{"formula": "GaAlPAs", "sg": "R3m", "case": "+0.5% (11-20) biaxial strain", "xc": "GGA-PBEsol", "atomic volume [Å^3/atom]": 21.7}
{"formula": "ZrSSe", "sg": "P3m1", "case": "uniaxial strain ε = -1.2% along [11-20]", "xc": "PBE+D3(BJ)", "atomic volume [Å^3/atom]": 22.9}
{"formula": "TiTaAl6", "sg": "P4/mmm", "xc": "GGA-PBEsol", "atomic volume [Å^3/atom]": 15.6}
{"formula": "ZnAl", "sg": "Pm-3m", "xc": "GGA-PBE", "atomic volume [Å^3/atom]": 16.3}
{"formula": "CuAu-ordered copper indium diselenide", "case": "+1% (001) biaxial strain", "xc": "GGA-PBEsol", "atomic volume [Å^3/atom]": 24.3, "expt.": "unstrained CuInSe2 (I-42d): volume = 24.29 Å³/atom (diffraction)"}
{"formula": "BaPtGe", "sg": "P-6m2", "xc": "GGA-PBE", "atomic volume [Å^3/atom]": 27.0, "expt.": "BaPtGe (P213): volume = 25.59 Å³/atom (diffraction)"}
{"formula": "LuV4Si2", "sg": "P42/mnm", "xc": "GGA-PBE", "atomic volume [Å^3/atom]": 15.6}
{"formula": "HfMoSe4", "sg": "P4/mmm", "xc": "PBE+rVV10L", "atomic volume [Å^3/atom]": 21.8}
{"formula": "AlGa3B4N4Sb4", "sg": "P-6m2", "xc": "PBE+D3(BJ)", "atomic volume [Å^3/atom]": 17.0}
{"formula": "Sn5S2Se3", "sg": "R-3m", "case": "-3% uniaxial strain along [100]", "xc": "GGA-PBE", "atomic volume [Å^3/atom]": 26.3}
{"formula": "InGa2B3N6", "sg": "P3m1", "case": "external pressure of 1.5 GPa", "xc": "GGA-PBE", "atomic volume [Å^3/atom]": 9.3}
{"formula": "cubic SrVO3", "case": "FM spin arrangement", "xc": "GGA-PBE", "atomic volume [Å^3/atom]": 11.5, "expt.": "SrVO3 (Pm-3m): volume = 11.35 Å³/atom (diffraction)"}
{"formula": "CsCdBr3", "sg": "P63/mmc", "xc": "PBE+D3(BJ)", "atomic volume [Å^3/atom]": 34.7, "expt.": "CsCdBr3 (P63mc): volume = 34.87 Å³/atom (293 K, diffraction)"}
{"formula": "GaAl3", "sg": "C2/m", "case": "+1.5% biaxial strain in the (001) plane", "xc": "GGA-PBE", "atomic volume [Å^3/atom]": 17.3}
{"formula": "ordered Mg0.75Zn0.25Te", "sg": "P-43m", "case": "+2% (111) biaxial strain", "xc": "GGA-PBE", "atomic volume [Å^3/atom]": 34.0}
{"formula": "B2 AuZn", "case": "external pressure of 10 GPa", "xc": "PET-MAD-S 1.6 (machine-learned potential)", "atomic volume [Å^3/atom]": 14.5, "expt.": "AuZn (Pm-3m) at ambient pressure: volume = 16.23 Å³/atom (diffraction)"}
{"formula": "La3TiAl2O9", "sg": "P4/mmm", "xc": "MACE-MPA-0 (machine-learned potential)", "atomic volume [Å^3/atom]": 11.5}
{"formula": "yttrium cobaltite (YCoO3)", "sg": "P4mm", "case": "external pressure of 6 GPa", "xc": "GGA-PBEsol", "atomic volume [Å^3/atom]": 10.0}
{"formula": "Pd3Au3Sn2", "sg": "Pmm2", "xc": "GGA-PBE", "atomic volume [Å^3/atom]": 18.1}
{"formula": "CuAl", "sg": "Pm-3m", "xc": "PBE+SOC", "atomic volume [Å^3/atom]": 13.4, "expt.": "CuAl (C2/m): volume = 14.03 Å³/atom (diffraction)"}
{"formula": "ordered AlP0.5As0.5", "sg": "R3m", "xc": "PET-OMat-S (machine-learned potential)", "atomic volume [Å^3/atom]": 22.2}
{"formula": "ordered Ge0.25Sn0.75O2", "sg": "P2/m", "xc": "rigid-ion Morse (force field)", "atomic volume [Å^3/atom]": 11.3}
{"formula": "YSc3O6", "sg": "R3", "case": "+1.5% (11-20) biaxial strain", "xc": "GGA-PBE", "atomic volume [Å^3/atom]": 12.7}
{"formula": "Cd3Sn5S8", "sg": "Fmm2", "xc": "vdW-DF-C09", "atomic volume [Å^3/atom]": 23.5}